When tetragonal Ba2YCu3O8 (P4/mmm) is calculated with r2SCAN, the largest atomic moment is 0.50 μB, the magnetisation is 0.00 T, the size of the spin polarisation at Fermi level is 0.0 % and the lead of parallel spins over the best other order is -19 meV per magnetic atom.

We ran r2SCAN on Sr2NiO3Cl (P4/nmm) (remark: the magnetic order is undecided) and found that its largest atomic moment is 0.91 μB, its magnetisation is 0.11 T, its size of the spin polarisation at Fermi level is 100 % and its lead of parallel spins over the best other order is 0.0 meV per magnetic atom.

As measured, EuPtAs (I41md) has a saturation moment per atom of 2.333 μB (tetragonal LaPtSi-type, single crystal, in a saturating field, 2 K, isothermal magnetisation). We ran r2SCAN on EuPtAs (I41md) and found that its largest atomic moment is 6.74 μB, its magnetisation is 0.00 T, its size of the spin polarisation at Fermi level is 0.0 % and its lead of parallel spins over the best other order is 0.0 meV per magnetic atom.

When Ca2MnOsO6 (P21/c) is calculated with r2SCAN, the largest atomic moment is 3.07 μB, the magnetisation is 0.10 T, the size of the spin polarisation at Fermi level is 100 % and the lead of parallel spins over the best other order is -163 meV per magnetic atom.

Measurements on FeO(OH) (α (goethite), Pnma) find an ordered moment of 4 μB (for Fe). Measurements on FeO(OH) (goethite, Pnma) find a saturation magnetisation of 0.0025 T (weak moment from uncompensated spins at vacancies). When epsilon-iron oxyhydroxide is calculated with r2SCAN+U+rVV10, the largest atomic moment is 3.91 μB, the magnetisation is 0.00 T and the lead of parallel spins over the best other order is -196 meV per magnetic atom.

In the lab, MnS2 (pyrite, Pa-3) shows an ordered moment of 5 μB (for Mn). We ran r2SCAN on MnS2 (R-3m) (remark: the magnetic order is undecided) and found that its largest atomic moment is 3.02 μB, its magnetisation is 0.55 T and its lead of parallel spins over the best other order is 0.0 meV per magnetic atom.

When monoclinic Zr2CoP (P2_1/m) is calculated with r2SCAN, the largest atomic moment is 0.83 μB, the magnetisation is 0.00 T, the size of the spin polarisation at Fermi level is 0.0 % and the lead of parallel spins over the best other order is -12 meV per magnetic atom.

We ran r2SCAN on orthorhombic TiMnSi (Pnma) and found that its largest atomic moment is 2.90 μB, its magnetisation is 0.00 T, its size of the spin polarisation at Fermi level is 0.0 % and its lead of parallel spins over the best other order is -81 meV per magnetic atom.

When triclinic Rb2PbCrBr6 (P-1) is calculated with r2SCAN+rVV10, the largest atomic moment is 3.52 μB, the magnetisation is 0.00 T and the lead of parallel spins over the best other order is -3 meV per magnetic atom.

We ran r2SCAN+U on monoclinic CuNiO2 (C2) and found that its largest atomic moment is 1.64 μB and its magnetisation is 0.00 T.

When monoclinic RuOCl2F (C2/m) is calculated with r2SCAN+rVV10, the largest atomic moment is 1.09 μB, the magnetisation is 0.00 T and the lead of parallel spins over the best other order is -209 meV per magnetic atom.

We ran r2SCAN+U+rVV10 on trigonal MnPd2Cl6 (P-31m) and found that its largest atomic moment is 4.49 μB, its magnetisation is 0.00 T and its lead of parallel spins over the best other order is -8 meV per magnetic atom.

When trigonal MgMnTeO6 (P312) is calculated with r2SCAN+U, the largest atomic moment is 2.59 μB, the magnetisation is 0.00 T and the lead of parallel spins over the best other order is -3 meV per magnetic atom.

When orthorhombic Mn4AsCl5 (Pmm2) is calculated with r2SCAN+U+rVV10, the largest atomic moment is 4.44 μB, the magnetisation is 0.00 T and the lead of parallel spins over the best other order is -79 meV per magnetic atom.

We ran r2SCAN on tetragonal NaCrSe (P4/nmm) and found that its largest atomic moment is 3.74 μB, its magnetisation is 0.00 T, its size of the spin polarisation at Fermi level is 0.0 % and its lead of parallel spins over the best other order is -1036 meV per magnetic atom.

When NaMoO2 (R-3m) is calculated with r2SCAN+U, the largest atomic moment is 1.76 μB, the magnetisation is 0.00 T and the lead of parallel spins over the best other order is -121 meV per magnetic atom.

When tetragonal Li2VRhAs2 (P-4m2) is calculated with r2SCAN, the largest atomic moment is 1.35 μB, the magnetisation is 0.00 T, the size of the spin polarisation at Fermi level is 0.0 % and the lead of parallel spins over the best other order is -7 meV per magnetic atom.

We ran r2SCAN on monoclinic Cu2O(SeO4) (C2/c) and found that its largest atomic moment is 0.63 μB, its magnetisation is 0.00 T and its lead of parallel spins over the best other order is -14.5 meV per magnetic atom.

We ran r2SCAN on monoclinic LiCr2F6 (Pc) and found that its largest atomic moment is 3.02 μB, its magnetisation is 0.81 T and its lead of parallel spins over the best other order is 7 meV per magnetic atom.

When MnTcO3 (R3c) is calculated with r2SCAN+U, the largest atomic moment is 4.11 μB, the magnetisation is 0.00 T and the lead of parallel spins over the best other order is -166.2 meV per magnetic atom.

We ran r2SCAN on triclinic FeAu(CN)3 (P-1) and found that its largest atomic moment is 1.79 μB, its magnetisation is 0.00 T and its lead of parallel spins over the best other order is -5 meV per magnetic atom.

We ran r2SCANh on orthorhombic Rb2NaOsO6 (Fmm2) and found that its largest atomic moment is 0.83 μB, its magnetisation is 0.00 T and its lead of parallel spins over the best other order is 0.0 meV per magnetic atom.

When BiCrO4 (I41/a) is calculated with r2SCAN+U (remark: the magnetic order is undecided), the largest atomic moment is 0.84 μB, the magnetisation is 0.15 T, the size of the spin polarisation at Fermi level is 100 % and the lead of parallel spins over the best other order is 2 meV per magnetic atom.

When Ba2FeTaO6 (P4/mmm) is calculated with r2SCAN+U, the largest atomic moment is 3.78 μB, the magnetisation is 0.00 T and the lead of parallel spins over the best other order is -277 meV per magnetic atom.

When Na2FeGeS4 (I-4) is calculated with r2SCAN, the largest atomic moment is 3.30 μB, the magnetisation is 0.25 T and the lead of parallel spins over the best other order is 4 meV per magnetic atom.

When AlTiO3 (R-3) is calculated with r2SCAN, the largest atomic moment is 0.64 μB, the magnetisation is 0.00 T and the lead of parallel spins over the best other order is -6 meV per magnetic atom.

When orthorhombic MnZn2As2 (Pmm2) is calculated with r2SCAN+rVV10, the largest atomic moment is 4.09 μB, the magnetisation is 0.00 T and the lead of parallel spins over the best other order is -214.4 meV per magnetic atom.

When orthorhombic K3RuO3 (Cmcm) is calculated with r2SCAN, the largest atomic moment is 0.49 μB, the magnetisation is 0.00 T and the lead of parallel spins over the best other order is -2 meV per magnetic atom.

We ran r2SCAN on tetragonal Na2PuF8 (I4/mmm) and found that its largest atomic moment is 1.99 μB, its magnetisation is 0.15 T and its lead of parallel spins over the best other order is 10 meV per magnetic atom.

When orthorhombic Fe3VO6 (Pna2_1) is calculated with r2SCAN, the largest atomic moment is 3.75 μB, the magnetisation is 0.00 T and the lead of parallel spins over the best other order is -237 meV per magnetic atom.

We ran r2SCAN on orthorhombic CeTa3O9 (Pmmm) and found that its largest atomic moment is 0.92 μB, its magnetisation is 0.00 T and its lead of parallel spins over the best other order is -1 meV per magnetic atom.

When Na2FeCl4 (I41/amd) is calculated with r2SCAN+U, the largest atomic moment is 3.63 μB, the magnetisation is 0.00 T and the lead of parallel spins over the best other order is -4 meV per magnetic atom.